r2SCAN+rVV10 with independent particles and HSE06's gap gives orthorhombic SiTe (Cmc2₁) an electronic contribution to the relative permittivity at the independent-particle level of 10.66, a spread in the absorption edge across light polarizations of 0.43 eV, a photovoltaic efficiency limit for an absorber thickness of 30 nm of 10.3 % and an α at λ = 589 nm of 15.30 per μm.
at 0 K, r2SCAN gives SrCdNbN3 (Cc) a largest component of the clamped Pockels tensor of 4.77 pm/V, a maximum n³r (clamped) of 66.4 pm/V and a maximum clamped electro-optic figure of merit n³r/ε (ε along the field) of 4.66 pm/V.
r²SCAN gives CdSnSiS4 (I-4) a high-frequency relative permittivity of 8.13.
r²SCAN gives LiAu4 (I4/m) an average volume per atom of 17 A^3/atom.
r²SCAN predicts that orthorhombic TeOF₂ (Cmcm) has an average volume per atom of 14 A^3/atom. In experiments on TeOF2 (P21), the volume is 15.07 Å³/atom (diffraction).
r²SCAN predicts that cubic PaPt₄Ge₁₂ (Im3̄) has a density ρ of 9.84 g/cm³, a signed distance to the hull of all other phases (positive above) of 21 meV/atom, a cohesive energy per atom of 4.78 eV atom⁻¹ and a density of states at the Fermi level of 0.41 per eV per atom.
r2SCAN+rVV10 predicts that orthorhombic Ti₂O₃ (Cmcm) has a density ρ of 5.06 g/cm³, a signed distance to the hull of all other phases (positive above) of 94 meV/atom, a cohesive energy per atom of 6.82 eV atom⁻¹ and a density of states at the Fermi level of 0.14 per eV per atom. Experiment gives Ti2O3 (R-3c) a cohesive energy of 6.641 eV per atom (heats of formation). Experiment gives Ti2O3 (corundum, R-3c) a density of 4486 kg/m³ (calculated density).
r²SCAN gives tetragonal Ca₂Sb (I4/mmm) a magnetization M of 0.0 μB/atom.
r²SCAN predicts that cubic Cu₇Si₃ (Im3̄m) has a magnetization M of 0.0 μB/atom.
r2SCAN+rVV10 gives rhombohedral Tl₂ThCl₆ (R3̄) a density ρ of 5.11 g/cm³, a signed distance to the hull of all other phases (positive above) of 67 meV/atom and a cohesive energy per atom of 4.06 eV atom⁻¹.
r2SCAN+rVV10 predicts that monoclinic VSbO₄ (P2₁/m) has a signed distance to the hull of all other phases (positive above) of 48 meV/atom.
r²SCAN predicts that Tl3TaO4 (P63/m) has an electronic part of the relative permittivity at the r²SCAN level of 4.39.